[GGA-PBEsol] TiNbAl₂ [I4/mmm] (remark: without LO-TO splitting): ω_max(Γ) = 315 1/cm
[CHGNet 0.3.0 (machine-learned potential)] hexagonal WC, +0.75% biaxial strain parallel to (101̄0) (remark: without LO-TO splitting): ω_max(Γ) = 410 1/cm
[SevenNet-l3i5 (machine-learned potential)] VSe [P6₃/mmc], cell parameters taken from NiSe (remark: without LO-TO splitting): ω_max(Γ) = 204 1/cm
[GGA-PBEsol] InAl₂N₃ [P3m1] (remark: without LO-TO splitting): ω_max(Γ) = 779 1/cm
[GGA-PBEsol] RhAl₃ [Pm3̄m] (remark: without LO-TO splitting): ω_max(Γ) = 370 1/cm
[PET-OMAD-S (machine-learned potential)] cubic Laves phase CaPd₂ (remark: without LO-TO splitting): ω_max(Γ) = 258 1/cm
[GGA-PBEsol] antifluorite Mg2Sn [Fm-3m], -1% biaxial strain in the (001) plane (remark: without LO-TO splitting): ω_max(Γ) = 224 1/cm [measured: unstrained Mg2Sn (antifluorite, Fm-3m): highest zone-centre phonon 221 cm⁻¹ (ceramic, 300 K, Raman spectroscopy)]
[DFT-LDA] AlSb [F4̄3m] (remark: without LO-TO splitting): ω_max(Γ) = 316 1/cm [measured: highest zone-centre phonon 319 cm⁻¹ (infrared reststrahlen reflectivity)]
[GGA-PBEsol] rhombohedral LaAlO₃, at 8 GPa (remark: without LO-TO splitting): ω_max(Γ) = 800 1/cm
[Stillinger-Weber (force field)] CdZnS₂ [P4̄m2], +1.2% biaxial strain parallel to (001) (remark: without LO-TO splitting): ω_max(Γ) = 443 1/cm
[GGA-PBE] PdAuSn [I4/mmm] (remark: without LO-TO splitting): ω_max(Γ) = 159 1/cm
[GGA-PBEsol] AlScIn₂N₄ [R3m] (remark: without LO-TO splitting): ω_max(Γ) = 648 1/cm
[r²SCAN] infinite-layer CaCuO₂, at 10 GPa (remark: without LO-TO splitting): ω_max(Γ) = 658 1/cm [measured: CaCuO2 (infinite-layer, P4/mmm): highest zone-centre phonon 573 cm⁻¹ (film, 300 K, infrared reflectivity)]
[GGA-PBEsol] CdHgSe₂ [P4̄m2] (remark: without LO-TO splitting): ω_max(Γ) = 181 1/cm
[GGA-PBEsol] CsCl-type LiAg [Pm3̄m] (remark: without LO-TO splitting): ω_max(Γ) = 338 1/cm
[PET-MAD-S 1.6 (machine-learned potential)] YAs [Fm3̄m], cell parameters taken from ScAs (remark: without LO-TO splitting): ω_max(Γ) = 247 1/cm